rev-vdW-DF2 predicts that trigonal MgGe₂TiTe₅ in P3m1 ([11̄00]–[0001] shear strain: +0.75%) has a density of electronic states g(E) within roughly 0.2 eV on either side of the Fermi level of 0.411 states/eV per atom, an electron spin polarization in an energy window around EF of 31.86 %, a highest spin moment of any atom of 0.246 μ_B, a strain-induced change in total energy of 0.036 meV/atom and a shear stress τ of 0.061 GPa.
DFT-PBEsol gives rhombohedral Mn₂PI in R3̄m (remark: not the ground state) a density of electronic states g(E) within roughly 0.2 eV on either side of the Fermi level of 0.690 states/eV per atom, a Fermi velocity averaged over the Fermi surface of 2.507 10⁵ m/s, an electron spin polarization in an energy window around EF of -28.52 % and a highest spin moment of any atom of 2.478 μ_B.
DFT-PBEsol predicts that a freestanding sheet of ordered W₀.₅Mo₀.₅Se₃ has a density of electronic states g(E) within roughly 0.2 eV on either side of the Fermi level of 0.385 states/eV per atom.
Experiment gives Fe3Ga (Fm-3m) an ordered moment of 2.5 μB (for Fe). DFT-PBEsol gives D03 Fe3Ga in Fm-3m a density of electronic states g(E) within roughly 0.2 eV on either side of the Fermi level of 0.811 states/eV per atom, a Fermi velocity averaged over the Fermi surface of 2.583 10⁵ m/s, an electron spin polarization in an energy window around EF of -41.53 %, a highest spin moment of any atom of 2.365 μ_B, an isotropically averaged Drude plasma energy of 4.131 eV and a ρ0λ averaged over transport directions of 11.36 10⁻¹⁶ Ω m².
MS2 predicts that orthorhombic TiRu₃Al₆ in Amm2 (at 5 gigapascals) has a density of electronic states g(E) within roughly 0.2 eV on either side of the Fermi level of 0.358 states/eV per atom.
As measured, Ni (Fm-3m) has a shear modulus of 80 GPa, a Young's modulus of 214 GPa (cold drawn) and a C11 of 247 GPa (cubic, single crystal, 298 K). DFT-PBEsol gives gamma-nickel a density of electronic states g(E) within roughly 0.2 eV on either side of the Fermi level of 1.644 states/eV per atom, a Fermi velocity averaged over the Fermi surface of 2.882 10⁵ m/s, an electron spin polarization in an energy window around EF of -79.76 %, a Hill-averaged shear modulus GH of 107.2 GPa, a Young's modulus (Voigt–Reuss–Hill average) of 277.9 GPa and an elastic modulus C11 of 314.4 GPa.
DFT (LDA) gives orthorhombic CoNiAl₂ in Cmcm a density of electronic states g(E) within roughly 0.2 eV on either side of the Fermi level of 0.713 states/eV per atom and a highest spin moment of any atom of 0.000 μ_B.
DFT (LDA) predicts that rhombohedral BiRuO₃ in R3c (+1.6% biaxial (0001) strain at constant perpendicular cell length) has a density of electronic states g(E) within roughly 0.2 eV on either side of the Fermi level of 0.664 states/eV per atom, a strain-induced change in total energy of 10.73 meV/atom and an avg. in-plane stress (+ = tension) of 8.356 GPa.
DFT-PBE gives a freestanding sheet of TiMoTe₄ (with the lattice vectors of WMoTe₄) a density of electronic states g(E) within roughly 0.2 eV on either side of the Fermi level of 0.816 states/eV per atom.
As measured, Pt (Fm-3m) has a shear modulus of 63.7 GPa (single crystal, 300 K, inelastic X-ray scattering), a Young's modulus of 165 GPa (298 K), a C11 of 348.7 GPa (single crystal, 300 K, inelastic X-ray scattering) and a C12 of 250.7 GPa (fcc, 298 K). DFT-PBE predicts that Pt in Fm-3m has a density of electronic states g(E) within roughly 0.2 eV on either side of the Fermi level of 1.880 states/eV per atom, a Fermi velocity averaged over the Fermi surface of 4.061 10⁵ m/s, a Hill-averaged shear modulus GH of 62.97 GPa, a Young's modulus (Voigt–Reuss–Hill average) of 174.7 GPa, an elastic modulus C11 of 323.3 GPa and an elastic modulus C12 of 224.7 GPa.
DFT-PBEsol gives Ni3Cu3Sn2 in Pm (+1.5% shear strain between [010] and [001]) a density of electronic states g(E) within roughly 0.2 eV on either side of the Fermi level of 0.483 states/eV per atom, a strain-induced change in total energy of 0.527 meV/atom and a shear stress τ of 0.879 GPa.
TPSS gives Zr2HfCN2 in P3m1 (on the lattice of Ti2HfCN2) a density of electronic states g(E) within roughly 0.2 eV on either side of the Fermi level of 0.246 states/eV per atom.